As measured, As (yellow) has a formation enthalpy of 14.6 kJ/mol (298 K). PBE gives arsenic in Cmce a formation enthalpy of 0.02 eV/atom.
PBE gives Cs2FeAlO4 in Pmn21 a formation enthalpy of -1.93 eV/atom.
PBE gives UNi2Si2 in I4/mmm a formation enthalpy of -0.61 eV/atom.
r2SCAN gives Co7NiCu2 in R-3m a formation enthalpy of 0.04 eV/atom.
r2SCAN+rVV10 gives sodium tetrachlorozincate in I-42m a formation enthalpy of -1.77 eV/atom.
r2SCAN+rVV10 predicts that Au3NbTe4 in P-43m has a formation enthalpy of -0.24 eV/atom.
r2SCAN+rVV10 predicts that Sr4OBr6 in P63mc has a formation enthalpy of -2.60 eV/atom.
r2SCAN+U predicts that Fe3V3O10 in P-1 has a formation enthalpy of -2.08 eV/atom.
r2SCAN+U predicts that Ca5Ti5Ge2F38 in P-1 has a formation enthalpy of -3.65 eV/atom.
r2SCAN gives Mg2RuH6 in Fm-3m a formation enthalpy of -0.40 eV/atom.
Experiment gives Pt2Al (Pmma) a formation enthalpy of -264 kJ/mol (quoted from the de Boer 1988 and Pretorius 1991 compilations). PBE gives Pt2Al in Pnma a formation enthalpy of -0.85 eV/atom.
r2SCAN predicts that potassium yttrium tetrafluoride in Cmcm has a formation enthalpy of -3.94 eV/atom.
r2SCAN predicts that GdPd6Ag in P4/mmm has a formation enthalpy of -0.42 eV/atom.
r2SCAN predicts that NaLi3Pt2Bi2 in I-42d has a formation enthalpy of -0.49 eV/atom.
r2SCAN predicts that LaAlH6 in R-3m has a formation enthalpy of -0.43 eV/atom.
r2SCAN predicts that NiV3S6 in P-1 (no spin) has a formation enthalpy of -0.94 eV/atom.
r2SCAN0 predicts that LiMgCl3 in C2/m has a formation enthalpy of -2.15 eV/atom.
r2SCAN+rVV10 predicts that BaGa2Se4 in I422 has a formation enthalpy of -1.27 eV/atom.
r2SCAN predicts that AgRuO3 in R-3c has a formation enthalpy of -0.71 eV/atom.
r2SCAN+rVV10 gives Cs4CrP3 in I4/m a formation enthalpy of -0.47 eV/atom.
In experiments on CrO2 (P42/mnm), the formation enthalpy is -582 kJ/mol (298 K). r2SCAN predicts that chromium dioxide in R-3m has a formation enthalpy of -1.96 eV/atom.
r2SCAN predicts that BaLaNiO4 in I4mm has a formation enthalpy of -2.58 eV/atom.
PBE predicts that Cs4OI2 in I4/mmm has a formation enthalpy of -1.33 eV/atom.
r2SCAN+U+rVV10 predicts that vanadium(III) oxyfluoride in Pmn21 has a formation enthalpy of -2.85 eV/atom.
r2SCAN predicts that La4Cu4O9 in R3m has a formation enthalpy of -2.40 eV/atom.
r2SCAN+rVV10 predicts that Bi2MnS4 in C2/m has a formation enthalpy of -0.64 eV/atom.
r2SCAN gives Ac2CuGa in Fm-3m a formation enthalpy of -0.30 eV/atom.
r2SCAN+rVV10 gives cesium tetrachloroaluminate in I-4 a formation enthalpy of -2.14 eV/atom.
r2SCAN gives SrZrN2 in R-3m (without spin polarization) a formation enthalpy of -1.56 eV/atom.
r2SCAN predicts that Cs2As4O7 in C2 has a formation enthalpy of -1.49 eV/atom.
r2SCAN+rVV10 gives CsBiO2 in C2/c a formation enthalpy of -1.51 eV/atom.
r2SCAN+D4 predicts that P3N3Br8 in Cm has a formation enthalpy of -0.33 eV/atom.